Computed values

Zr2CoP(010) slab [#11], t_film = 7.3 Å by DFT-LDA => computed electronic band gap 0.0 eV
RuPd4AlI2 [I4/mmm] by DFT-LDA => density of states within about 0.2 eV of the Fermi energy 0.883 states/eV per atom
orthorhombic nickel monogermanide(100) slab [#62], t_film = 7.9 Å by r2SCAN meta-GGA => density of states within about 0.2 eV of the Fermi energy 0.531 states/eV per atom
Mg2SnGeO6 [R3], neutral Sn vacancy, 40-atom cell, from the pure elements by r2SCAN meta-GGA (remark: doubtful: it includes the strain energy of another functional's geometry) => defect formation energy 10.3 eV
HfNI [R-3m], sheet, 2 layers by DFT (PBE) => VBM depth below vacuum 4.8 eV
La3GaBr3 [#221], Br-site S, 1 out of 12 by DFT (PBE) => a 6.128 Å, average distance from the dopant site to its 4 nearest neighbors 2.895 Å, ΔV_atom/V_atom -0.725 %
β-zirconium chloronitride by r2SCAN+rVV10 => ΔHf -2.2 eV atom⁻¹
ordered Na0.5Li0.5Ti2O4 [#216] by AM05 => density of states within about 0.4 eV of the Fermi energy 0.332 states/eV per atom, highest Gamma-point phonon wavenumber of the calculated cell 676.4 cm^-1, excess enthalpy over a mechanical mixture of I41/amd LiTi2O4 and I41/amd NaTi2O4 6.609 meV per atom
B2 NiMn by revPBE => density of states within about 0.2 eV of the Fermi energy 0.737 states/eV per atom, spin polarization near EF -64.76 %, maximum spin magnetic moment on a single atom 3.445 μB
CoPd2Ni2(110) slab [#107], t_film = 3.7 Å by DFT (PBEsol) => density of states within about 0.2 eV of the Fermi energy 1.510 states/eV per atom, spin polarization near EF -79.31 %, maximum spin magnetic moment on a single atom 2.039 μB
Fe2CoNi(110) slab [#123], t_film = 6.1 Å by DFT (PBEsol) (remark: doubtful: the cell's symmetry or starting geometry may have kept it from a lower structure) => average distance from each atom to its closest neighbor 2.376 Å, z_max − z_min of the slab's atomic positions 4.137 Å, minimum nearest-neighbour distance 2.321 Å
tetragonal tungstia(100) slab [#130], t_film = 10.5 Å by DFT (PBEsol) => electron affinity χ 7.2 eV [expt.: WO3 (P21/c): electron affinity = 6.4 eV]
ordered Si0.5Ge0.5 [#45] by rVV10 (remark: doubtful: it includes the strain energy of another functional's geometry) => ΔHf 0.2 eV atom⁻¹
Ta3AlCN3 [Pmm2] by r2SCAN meta-GGA => density 12.52 g/cm3, average distance from each atom to its closest neighbor 2.117 Å, a 3.035 Å, lattice constant b 4.348 Å, lattice parameter c 6.271 Å, average nearest-neighbor distance around Ta (CN = 6) 2.212 Å
rhombohedral bismuth(III) iodide by DFT-LDA => computed minimum direct energy gap 2.320 eV [expt.: smallest direct gap = 1.96 eV (single crystal, spectroscopic ellipsometry)]
zinc blende aluminum monophosphide(110) slab, t_film = 11.7 Å by PW91 (remark: doubtful: it includes the strain energy of another functional's geometry) => E_surf 0.9 J m⁻²
ordered Ga0.5Al0.5P [#156], neutral vacancy on the P sublattice (next to 3 Al and 1 Ga), 36-atom simulation cell by DFT (PBEsol) (remark: doubtful) => cell spin magnetic moment 0.250 μB, maximum spin magnetic moment on a single atom 0.029 μB
NiNb2S5 [Cmcm] by PBE+D3(BJ) => ΔHf -1.0 eV atom⁻¹
Hf2Zr2C3N(11-20) slab [#166], t_film = 8.2 Å by r2SCAN+rVV10 => work function 3.5 eV
ilmenite-type calcium metastannate by DFT (PBEsol) => a 5.512 Å, lattice parameter c 15.25 Å [expt.: a = 5.487, c = 15.287 Å (diffraction)]
rock salt magnesium monosulfide, neutral vacancy on the S sublattice, supercell of 32 atoms, under sulfur-rich conditions by WC (remark: doubtful: it includes the strain energy of another functional's geometry) => defect formation energy 4.4 eV
scheelite-type lead molybdenum oxide by DFT (PBEsol) => average electronic part of the relative permittivity 5.502, mean long-wavelength refractive index 2.346, linear birefringence (e-ray index minus o-ray index) -0.107 [expt.: refractive index = 2.4 (wulfenite, at 589 nm, single value listed), size of the birefringence = 0.121 (wulfenite, at 589 nm)]
HfZrTiGeO8 [#47] by MACE-MPA-0 (machine-learned potential) => Debye temperature from elastic wave velocities 583.8 K
CdTe (cadmium(II) telluride), Cd-site Sb, 1 out of 16 by DFT (PBEsol) => cell spin magnetic moment 0.926 μB, maximum spin magnetic moment on a single atom 0.139 μB